{"compound": "rock-salt PbSe", "space_group": "Fm3̄m", "method": "vdW-DF3-opt2", "mean atomic volume [A^3/atom]": 29.1, "experiment": "volume = 28.71 Å³/atom (diffraction)"}